{"compound": "B2 LuAu", "space_group": "Pm-3m", "system": "+1.5% biaxial strain in the (001) plane", "method": "PBEsol", "average volume per atom [Å³/atom]": 21.4, "expt.": "unstrained LuAu (Pm-3m): volume 21.35 Å³/atom (diffraction)"}
{"compound": "ZnO", "space_group": "F-43m", "system": "pressure: 2 GPa", "method": "PET-MAD-S 1.6+D3(BJ) (machine-learned potential)", "average volume per atom [Å³/atom]": 11.5, "expt.": "ZnO (P63mc) at ambient pressure: volume 11.90 Å³/atom (293 K, diffraction)"}
{"compound": "alpha-Mg3Sb2", "system": "pressure: 1 GPa", "method": "PBEsol", "average volume per atom [Å³/atom]": 25.3, "expt.": "Mg3Sb2 (P-3m1) at ambient pressure: volume 26.18 Å³/atom (diffraction)"}
{"compound": "tetragonal MgF2", "method": "PBEsol", "average volume per atom [Å³/atom]": 11.0, "expt.": "volume 10.73 Å³/atom (diffraction)"}
{"compound": "ScAlN2", "space_group": "R-3m", "system": "-2.4% biaxial strain in the (0001) plane", "method": "AM05", "average volume per atom [Å³/atom]": 9.4}
{"compound": "α-Zr2N2S", "method": "WC", "average volume per atom [Å³/atom]": 14.3, "expt.": "volume 14.43 Å³/atom (diffraction)"}
{"compound": "NbRuRhCu", "space_group": "P4mm", "method": "PET-OMat-S (machine-learned potential)", "average volume per atom [Å³/atom]": 14.6}
{"compound": "HfTi2CN2", "space_group": "P3m1", "method": "r2SCAN", "average volume per atom [Å³/atom]": 10.5}
{"compound": "Ti", "space_group": "Fm-3m", "system": "-0.8% (111) biaxial strain", "method": "GFN1-xTB (tight binding)", "average volume per atom [Å³/atom]": 18.2, "expt.": "unstrained Ti (P63/mmc): volume 17.64 Å³/atom (diffraction)"}
{"compound": "NaPF6", "space_group": "Fm-3m", "method": "PBEsol", "average volume per atom [Å³/atom]": 15.1, "expt.": "volume 13.79 Å³/atom (diffraction)"}
{"compound": "ScInAlN3", "space_group": "P3m1", "method": "PBE", "average volume per atom [Å³/atom]": 11.0}
{"compound": "Ga2InN3", "space_group": "I-4m2", "method": "LDA", "average volume per atom [Å³/atom]": 12.6}
{"compound": "zincblende BeSe", "space_group": "F-43m", "system": "-1.5% axial strain in the [111] direction", "method": "LDA", "average volume per atom [Å³/atom]": 16.3}
{"compound": "Li8Te3S", "space_group": "Pm-3m", "method": "PBEsol", "average volume per atom [Å³/atom]": 20.4}
{"compound": "RuIr", "space_group": "P4/mmm", "method": "LDA", "average volume per atom [Å³/atom]": 13.5}
{"compound": "Ba4TeS3", "space_group": "Pm-3m", "method": "PBE", "average volume per atom [Å³/atom]": 36.5}